{"compound": "tetragonal MnFePtNi", "space_group": "P4mm", "method": "r²SCAN", "average volume per atom [A^3/atom]": 13}
{"compound": "tetrataenite (NiFe)", "system": "-0.75% uniaxial strain parallel to [001]", "measured": "unstrained NiFe (P4/mmm): volume 11.49 Å³/atom (diffraction)", "method": "PBE", "average volume per atom [A^3/atom]": 11}
{"compound": "orthorhombic CaCdAsBr", "space_group": "Pmm2", "system": "at 1 GPa", "method": "SevenNet-0+D3(BJ) (machine-learned potential)", "remark": "doubtful: it relaxed to a cell whose proportions differ from the given one's by over 8%", "average volume per atom [A^3/atom]": 33}
{"compound": "wurtzite AlN", "space_group": "P63mc", "system": "-1.6% biaxial strain in the (0001) plane", "measured": "unstrained AlN (2H, P63mc): band gap 6.2 eV (300 K)", "method": "HSE06", "calculated E_gap [eV]": 6.1}
{"compound": "rhombohedral Pb2NI", "space_group": "R-3m", "method": "LDA", "density of states within about 0.2 eV of the Fermi energy [states/eV per atom]": 0.169, "mean magnitude of the group velocity on the Fermi surface [10⁵ m/s]": 4.914, "isotropic shear modulus μ (Hill approximation) [GPa]": 20.50, "VRH Young's modulus [GPa]": 55.32, "elastic stiffness c11 [GPa]": 81.38, "elastic stiffness c12 [GPa]": 50.64}
{"compound": "tetragonal Ni8CAs", "space_group": "P4/mmm", "method": "PBE", "net magnetic moment μ [μ_B/atom]": 0.2}
{"compound": "orthorhombic Cd3Mg4O7", "space_group": "Imm2", "system": "+0.5% uniaxial strain parallel to [010]", "method": "LDA", "hole effective mass mh* harmonically averaged over directions [m₀]": 1.325, "strain energy [meV atom⁻¹]": 0.098, "axial stress under uniaxial loading (tensile positive) [GPa]": 0.461}
{"compound": "rhombohedral ordered Mg0.5Zn0.5O", "space_group": "R-3m", "method": "PBEsol", "electron band mass [m₀]": 0.28}
{"compound": "LaCuCoGe2", "space_group": "I-4m2", "method": "RPBE", "density of states within about 0.2 eV of the Fermi energy [states/eV per atom]": 0.730, "spin polarisation near the Fermi level [%]": -41.91, "largest local magnetic moment (spin contribution) [μB]": 0.932}
{"compound": "trigonal SnPtTe4", "space_group": "P-3m1", "method": "PBE", "density of states within about 0.2 eV of the Fermi energy [states/eV per atom]": 0.465}
{"compound": "MnAu2", "space_group": "I4/mmm", "system": "at 10 GPa", "measured": "MnAu2 (body-centred tetragonal, I4/mmm) at ambient pressure: density 15.33 g/cm³ (powder, Debye-Scherrer X-ray diffraction); MnAu2 (tetragonal, I4/mmm) at ambient pressure: a = 3.369, c = 8.756 Å", "method": "PBE", "unit-cell parameter a [Å]": 3.315, "length of lattice vector c [Å]": 8.631, "ρ [g cm⁻³]": 15.72, "nearest-neighbor distance averaged over all atoms [Å]": 2.722, "minimum first-shell distance around Mn [Å]": 2.722, "first-shell Mn bond distance (max.) [Å]": 2.931}
{"compound": "orthorhombic GaB7N4As4", "space_group": "Pmm2", "method": "LDA", "remark": "doubtful: it includes the strain energy of another functional's geometry", "ΔHf [eV atom⁻¹]": -0.2}
{"compound": "orthorhombic ordered Ta0.5Nb0.5P", "space_group": "Imm2", "system": "Imm2 atomic arrangement with 50% mixed pairs", "method": "r²SCAN", "unit-cell parameter a [Å]": 3.334, "b lattice parameter [Å]": 3.323, "length of lattice vector c [Å]": 34.32, "ρ [g cm⁻³]": 8.797, "nearest-neighbor distance averaged over all atoms [Å]": 2.532}
{"compound": "orthorhombic ordered In0.5Ga0.5P", "space_group": "Pmn21", "system": "under biaxial strain of -2.25% in the (001) plane", "method": "r²SCAN", "average volume per atom [A^3/atom]": 22}
{"compound": "B2 TiRh", "space_group": "Pm-3m", "measured": "TiRh (phase not stated): formation enthalpy -143 kJ/mol (calorimetry at 1400 K, high-temperature mixing calorimetry)", "method": "PET-OMat-S (machine-learned potential)", "ΔHf [eV atom⁻¹]": -0.7}
{"compound": "zinc-blende NbN", "space_group": "F-43m", "method": "PW91", "density of states within about 0.2 eV of the Fermi energy [states/eV per atom]": 0.722, "mean magnitude of the group velocity on the Fermi surface [10⁵ m/s]": 3.624, "total energy with respect to the NaCl-type structure [meV atom⁻¹]": 208.4}
{"compound": "MnGaAlS4", "system": "sheet", "method": "PBEsol", "calculated E_gap [eV]": 0.0}
{"compound": "tetragonal PtAl2", "space_group": "I4/mmm", "method": "PBEsol", "density of states within about 0.2 eV of the Fermi energy [states/eV per atom]": 0.242, "mean magnitude of the group velocity on the Fermi surface [10⁵ m/s]": 9.601}
{"compound": "rhombohedral ordered Ge0.125Si0.875", "space_group": "R3m", "system": "under biaxial strain of -2.25% in the (0001) plane", "method": "MACE-MPA-0 (machine-learned potential)", "average volume per atom [A^3/atom]": 20}
{"compound": "HgSiCS", "space_group": "P3m1", "method": "HSE06@PBE", "remark": "doubtful: the step to a band edge, which was taken from another method's bands, may not hold here", "calculated E_gap [eV]": 1.1}
{"compound": "orthorhombic Hf3Ni2Si3", "space_group": "Cmcm", "measured": "volume 15.35 Å³/atom (diffraction)", "method": "PBEsol", "average volume per atom [A^3/atom]": 15}
{"compound": "InGa2AlO6", "space_group": "Cm", "system": "+3% uniaxial strain along [010]", "method": "PBEsol", "strain energy [meV atom⁻¹]": 7.296, "axial stress under uniaxial loading (tensile positive) [GPa]": 6.909}
{"compound": "orthorhombic tridymite (SiO2)", "space_group": "C2221", "system": "+0.5% uniaxial strain parallel to [100]", "method": "non-SCC DFTB (tight binding)", "strain energy [meV atom⁻¹]": 0.049, "axial stress under uniaxial loading (tensile positive) [GPa]": 0.229}
{"compound": "trigonal Ag2PbAsI", "space_group": "P3m1", "method": "rev-vdW-DF2", "frequency of the lowest Γ-point optical mode (negative values denote imaginary frequencies) [cm-1]": 29.55}
{"compound": "GaB3SbAs3", "space_group": "Ima2", "method": "r²SCAN", "remark": "doubtful: it includes the strain energy of another functional's geometry", "ΔHf [eV atom⁻¹]": 0.1}
{"compound": "PtFe", "space_group": "R-3m", "system": "+4.5% shear strain between [0001] and [1-100]", "measured": "unstrained PtFe (P4/mmm): saturation moment per atom 1.7 μB (magnetization)", "method": "PBE", "net magnetic moment μ [μ_B/atom]": 1.6}
{"compound": "Pd3Fe", "space_group": "Pmmn", "measured": "Pd3Fe (Pm-3m): formation enthalpy -63.99 kJ/mol (high-temperature direct synthesis calorimetry)", "method": "PBE", "ΔHf [eV atom⁻¹]": -0.1}
{"compound": "trigonal Al2NP", "space_group": "P3m1", "method": "r²SCAN", "elastic stiffness c44 [GPa]": 58.87, "ν_VRH": 0.265, "estimated Vickers hardness (empirical correlation) [GPa]": 10.32, "isotropic aggregate VP [km s⁻¹]": 8.826, "polycrystalline transverse sound velocity [km s⁻¹]": 4.987, "Debye temperature (elastic) [K]": 670.5}
{"compound": "tetragonal RhCuAl4", "space_group": "P4/mmm", "system": "at 12 GPa", "method": "PBE", "calculated E_gap [eV]": 0.0}
{"compound": "hexagonal MoSSe", "space_group": "P-6m2", "system": "+2.25% [11-20]/[1-100] shear strain", "method": "SevenNet-0+D3(BJ) (machine-learned potential)", "strain energy [meV atom⁻¹]": 1.141, "tangential stress [GPa]": 0.875}
{"compound": "rhombohedral ordered LiTa0.5Nb0.5S3", "space_group": "R3", "method": "MACE-MPA-0 (machine-learned potential)", "bulk elastic modulus [GPa]": 34}
{"compound": "trigonal MgCdZnTe3", "space_group": "P3m1", "method": "PBE", "average volume per atom [A^3/atom]": 33}